| crystal | symmetry | system | functional | remark | result | measured |
|---|---|---|---|---|---|---|
| Hf3TiRh4Bi4 | P-43m | - | PET-OMat-S (machine-learned potential) | - | shear modulus (Hill average) 47.22 GPa; Young's modulus (Hill average) 127.0 GPa; elastic constant C11 201.6 GPa; elastic constant C12 102.9 GPa; elastic constant C44 45.87 GPa; Poisson's ratio (Hill average) 0.344 | - |
| triclinic Al₅Ge₃ | P1, triclinic | on the lattice of Si5Ge3 | HISS+SOC | - | calculated band gap 0.00 eV | - |
| Mn3Pb | Fm-3m | on the lattice of Mn3Ge | GGA-PBEsol | doubtful | net moment 0.30 μB per atom | - |
| FeMn4 | I4/m | at 12 GPa | PBEsol+DMFT | - | largest lasting moment of a d shell in the paramagnet 0.504 μB; largest instantaneous moment of a d shell 2.064 μB; mass enhancement of the quasiparticles 1.672 | - |
| Li2TaNbO6 | Amm2 | +0.5% biaxial strain in the (001) plane | HSE06+BSE | - | binding energy of the lowest direct exciton 1.622 eV; energy of the lowest bright exciton 3.826 eV; refractive index at 589 nm with excitons 1.957 | - |
| Rb3Al2GaBi3H3 | R3 | - | HSE | - | lattice constant a 7.817 Å; lattice constant c 19.25 Å; density 4.941 g/cm³; mean distance to the nearest neighbour 2.213 Å | - |
| cubic TaNi₅ | F4̄3m, cubic | - | SevenNet-0 (machine-learned potential) | - | energy of formation -0.20 eV per atom | - |
| hexagonal HfAgIn | P6₃/mmc, hexagonal | - | r²SCAN+SOC | - | density of states within about 0.2 eV of the Fermi level 0.687 states/eV per atom | - |
| tetragonal MgYNO | P4/mmm, tetragonal | - | r²SCAN+rVV10 | - | calculated smallest direct gap 1.517 eV | - |
| BTe | P-3m1 | - | HSE06+D3 | - | volume 21.2 Å³ per atom | - |
| tetragonal ordered In₀.₂Al₀.₈Sb | I4̄, tetragonal | - | GGA-PBEsol | without LO-TO splitting | top optical phonon 308 cm⁻¹ | - |
| Pb3S2Se | C2/c | - | GGA-PBEsol | - | energy of formation -0.55 eV per atom | - |
| trigonal Al₃B₃As₄Sb₂ | P3m1, trigonal | - | GGA-PBEsol | without LO-TO splitting | top optical phonon 609 cm⁻¹ | - |
| cubic Ba₂AuSb | Fm3̄m, cubic | +4.5% biaxial strain in the (001) plane | GGA-PBEsol | - | volume 35.6 Å³ per atom | - |
| orthorhombic Ca₃SeC₃ | Cmmm, orthorhombic | +1% uniaxial strain along [010] | HSE | - | lattice constant a 5.547 Å; lattice constant b 10.95 Å; lattice constant c 4.891 Å; density 2.628 g/cm³; mean distance to the nearest neighbour 2.004 Å; shortest distance from Se to its first shell of neighbours 2.774 Å | - |
| trigonal MnTeF | P3m1, trigonal | - | HSE | not the ground state; doubtful: it includes the strain energy of another functional's geometry | energy of formation -1.42 eV per atom | - |
| hexagonal LiCaP | P6₃/mmc, hexagonal | - | r²SCAN | - | calculated band gap 1.58 eV | - |
| Ca2PdZn3 | R-3m | - | r²SCAN+SOC | - | volume 19.1 Å³ per atom | - |
| monoclinic AlB₂N₃ | Cm, monoclinic | at 8 GPa | DFT-LDA | - | calculated band gap 2.57 eV | - |
| cubic K₂NaAs | F4̄3m, cubic | - | PET-OMat-S (machine-learned potential) | without LO-TO splitting | top optical phonon 136 cm⁻¹ | - |
| trigonal SrZn₂F₆ | P3̄1m, trigonal | - | optB88-vdW | doubtful: it includes the strain energy of another functional's geometry | energy of formation -3.03 eV per atom | - |
| rhombohedral CsGeF₃ | R3c, rhombohedral | - | DD-r²SCANH+SOC | - | calculated smallest direct gap 7.803 eV | - |
| cubic AgTeF₆ | Fm3̄m, cubic | +2.4% biaxial strain in the (111) plane | PET-MAD-S 1.6 (machine-learned potential) | - | energy relative to the unstrained cell 0.671 meV/atom; mean in-plane stress, positive in tension 0.284 GPa | - |
| scheelite LuVO₄ | - | - | WC | - | volume 11.2 Å³ per atom | LuVO4 (I41/amd): volume = 12.80 Å³/atom (298 K, diffraction) |
| orthorhombic RbKNaTiOF₅ | Imm2, orthorhombic | - | v2-sregTM | - | calculated smallest direct gap 4.391 eV | - |
| orthorhombic NiGe | Pnma | +1.5% uniaxial strain along [010] | r²SCAN | - | density of states within about 0.2 eV of the Fermi level 0.303 states/eV per atom; uniaxial stress, positive in tension 1.644 GPa | - |
| Sc2FeRuIn2 | Amm2 | - | SOGGA | - | shear modulus (Hill average) 62.88 GPa; Young's modulus (Hill average) 161.1 GPa; Poisson's ratio (Hill average) 0.281; longitudinal speed of sound in a polycrystal 5.175 km/s; transverse speed of sound in a polycrystal 2.858 km/s; elastic Debye temperature 367.8 K | - |
| tetragonal BaMgGe | P4/nmm, tetragonal | - | SG4 | - | volume 27.7 Å³ per atom | volume = 28.42 Å³/atom (diffraction) |
| hexagonal ZnTe | P6₃mc, hexagonal | -1.2% biaxial strain in the (10-10) plane | GGA-PBEsol | - | lowest optical phonon at the zone centre (negative if imaginary) 37.33 cm⁻¹; mean electronic relative permittivity 8.735; long-wavelength refractive index (mean over directions) 2.956 | unstrained ZnTe (cubic, F-43m): electronic permittivity = 7.3 (300 K); unstrained ZnTe (cubic, point group -43m, F-43m): refractive index = 3.06 (single crystal, at 589 nm) |
| tetragonal NaPVO₄ | I4̄, tetragonal | - | PBEsol+DMFT | - | largest lasting moment of a d shell in the paramagnet 2.914 μB; largest instantaneous moment of a d shell 2.976 μB | - |
| FePdRhGe | F-43m | - | DFT-LDA | doubtful: it includes the strain energy of another functional's geometry | energy of formation -0.15 eV per atom | - |
| Bi2SO6 | Ccce | - | r²SCAN+D3(BJ)-ATM | - | mean electronic relative permittivity 4.796; long-wavelength refractive index (mean over directions) 2.190 | - |